orthorhombic VMoB2 (space group Amm2, no. 38) by TM => density of states within about 0.2 eV of the Fermi energy 0.456 states/eV per atom, average vF 4.491 10⁵ m/s
tetragonal TaTiRh2 (space group P4/mmm, no. 123) by DFT-LDA => formation energy per atom -0.5 eV/atom
rhombohedral ordered In0.375Al0.625As0.375Sb0.625 (space group R3m, no. 160), fixed Ga3Al5As3Sb5 cell by DFT (PBEsol) => Hill shear modulus 24.73 GPa, E_VRH 66.60 GPa, C11 107.8 GPa, C12 57.76 GPa, C13 49.06 GPa, C33 124.6 GPa
monoclinic C4HN5 (space group P2_1/c, no. 14), +1.6% (010) biaxial strain by r2SCAN+D3(BJ) => hole effective mass (harmonic mean over directions) 6.034 m_0
IrRh5Al8 (space group P2/m) by r2SCAN meta-GGA => density of states within about 0.4 eV of the Fermi energy 0.404 states/eV per atom
triclinic TaVO5 (space group P-1, no. 2) by DFT (PBEsol) => mean atomic volume 11 Å^3/atom; vs experiment: TaVO5 (Pnma): volume 16.19 Å³/atom (diffraction)
monoclinic Pb4SbBr5 (space group C2/m, no. 12) by DFT-LDA => calculated min. direct gap 0.951 eV
U2Cu4As5 (space group I4/mmm) by r2SCAN meta-GGA => density of states within about 0.4 eV of the Fermi energy 0.580 states/eV per atom, electron spin polarization in an energy window around EF 55.59 %, highest spin magnetic moment among all atomic sites 2.180 μB
tetragonal ErFeGa5 (space group P4/mmm, no. 123) by PET-OMat-S (machine-learned potential) => C44 56.75 GPa, Poisson's ratio (Voigt–Reuss–Hill average) 0.240, longitudinal wave speed cL in a polycrystal 4.467 km s⁻¹, polycrystalline transverse sound velocity 2.612 km s⁻¹, ΘD (elastic) 333.3 K
monoclinic Al2In4SbPAs4 (space group Cm, no. 8) by DD-RSH-CAM+SOC => calculated electronic band gap 0.9 eV
AuAg2Sn3 (space group P63/mmc) by r2SCAN meta-GGA => formation energy per atom 0.0 eV/atom
tetragonal Ta4AlGe (space group I422, no. 97) by PET-OMAD-S (machine-learned potential) (remark: without LO-TO splitting) => ω_max(Γ) 416 cm⁻¹